Calculated properties

SrP in P-62m by LDA -> average volume per atom 26.6 Å3/atom [measured: volume 28.14 Å³/atom (diffraction)]
molybdenum phosphide in P-6m2, at 4 GPa by AM05 -> average volume per atom 13.8 Å3/atom [measured: MoP (P-6m2) at ambient pressure: volume 14.35 Å³/atom (diffraction)]
zinc-blende gallium(III) arsenide in F-43m by PBE -> average volume per atom 23.9 Å3/atom [measured: volume 22.59 Å³/atom (diffraction)]
La2PSe in P4/mmm by PET-OMAD-S (machine-learned potential) -> average volume per atom 27.1 Å3/atom
akimotoite (magnesium metasilicate) in R-3 by PBE -> average volume per atom 9.1 Å3/atom [measured: volume 8.75 Å³/atom (diffraction)]
Hg2ZnSe3 in P3m1 by r2SCAN -> average volume per atom 27.3 Å3/atom
HfGeS in P4/nmm by PET-OMAD-S (machine-learned potential) -> average volume per atom 16.9 Å3/atom [measured: volume 17.25 Å³/atom (diffraction)]
indium in Cmce by optB88-vdW -> average volume per atom 30.4 Å3/atom [measured: In (I4/mmm): volume 26.02 Å³/atom (diffraction)]
ordered AlP0.5Sb0.5 in P-4m2 by PBE -> average volume per atom 25.2 Å3/atom
IrAgCu2 in P3m1 by PBE -> average volume per atom 14.2 Å3/atom
Nb3CN in R3m by PBEsol -> average volume per atom 12.5 Å3/atom
hexagonal magnesium diboride, at 10 GPa by PBEsol -> average volume per atom 8.9 Å3/atom [measured: MgB2 (P6/mmm) at ambient pressure: volume 9.68 Å³/atom (diffraction)]